Simulation summary

PbMnF6 (space group R-3)
functional: HSE06
maximum atomic magnetic moment μ_max: 2.53 Bohr magnetons
μ0M: 0.00 T

WAg2Br6 (space group C2/m)
functional: r2SCAN+rVV10
remark: the magnetic order is undecided
maximum atomic magnetic moment μ_max: 1.34 Bohr magnetons
μ0M: 0.09 T
spin polarization ratio at the Fermi energy (absolute value): 85 %
energy of the lowest non-ferromagnetic order relative to the ferromagnetic state: 3 meV per magnetic atom

VCrN2 (space group P4/mmm)
functional: r2SCAN
maximum atomic magnetic moment μ_max: 2.25 Bohr magnetons
μ0M: 0.41 T
spin polarization ratio at the Fermi energy (absolute value): 73 %
energy of the lowest non-ferromagnetic order relative to the ferromagnetic state: -187 meV per magnetic atom

LaICl (space group C2/m)
functional: r2SCAN
remark: the magnetic order is undecided
maximum atomic magnetic moment μ_max: 0.34 Bohr magnetons
μ0M: 0.00 T
energy of the lowest non-ferromagnetic order relative to the ferromagnetic state: 0.0 meV per magnetic atom

OsCoU2 (space group C2)
functional: r2SCAN
maximum atomic magnetic moment μ_max: 0.84 Bohr magnetons
μ0M: 0.00 T
spin polarization ratio at the Fermi energy (absolute value): 0.0 %

CoY5CsI8 (space group P4/m)
functional: r2SCAN+U+rVV10
maximum atomic magnetic moment μ_max: 1.53 Bohr magnetons
μ0M: 0.00 T
energy of the lowest non-ferromagnetic order relative to the ferromagnetic state: -102 meV per magnetic atom

TiMn5N4 (space group P4/mmm)
functional: r2SCAN
remark: the magnetic order is undecided
maximum atomic magnetic moment μ_max: 3.43 Bohr magnetons
μ0M: 0.00 T
spin polarization ratio at the Fermi energy (absolute value): 0.0 %
energy of the lowest non-ferromagnetic order relative to the ferromagnetic state: -151 meV per magnetic atom

CrCo3AgSe5 (space group R3m)
functional: r2SCAN
maximum atomic magnetic moment μ_max: 2.96 Bohr magnetons
μ0M: 0.00 T
spin polarization ratio at the Fermi energy (absolute value): 0.0 %
energy of the lowest non-ferromagnetic order relative to the ferromagnetic state: -108.9 meV per magnetic atom

Ni7Na13O20 (space group P1)
functional: r2SCAN+U
maximum atomic magnetic moment μ_max: 1.07 Bohr magnetons
μ0M: 0.00 T
energy of the lowest non-ferromagnetic order relative to the ferromagnetic state: -8 meV per magnetic atom

PtCo4P (space group P3m1)
functional: r2SCAN
maximum atomic magnetic moment μ_max: 2.10 Bohr magnetons
μ0M: 1.12 T
spin polarization ratio at the Fermi energy (absolute value): 40 %
energy of the lowest non-ferromagnetic order relative to the ferromagnetic state: 8 meV per magnetic atom

cubic perovskite SrFeO3 (space group Pm-3m)
functional: r2SCAN
maximum atomic magnetic moment μ_max: 3.21 Bohr magnetons
μ0M: 0.82 T
spin polarization ratio at the Fermi energy (absolute value): 13 %
energy of the lowest non-ferromagnetic order relative to the ferromagnetic state: 7 meV per magnetic atom
measured: ordered moment = 2.7 μB (cubic perovskite, for Fe, spiral order, near-stoichiometric oxygen), saturation moment per atom = 0.7 μB (in a saturating field, 4 K, pulsed-field magnetization along [111])

WMnI5 (space group Ama2)
functional: r2SCAN+U+rVV10
maximum atomic magnetic moment μ_max: 4.49 Bohr magnetons
μ0M: 0.00 T
energy of the lowest non-ferromagnetic order relative to the ferromagnetic state: -107 meV per magnetic atom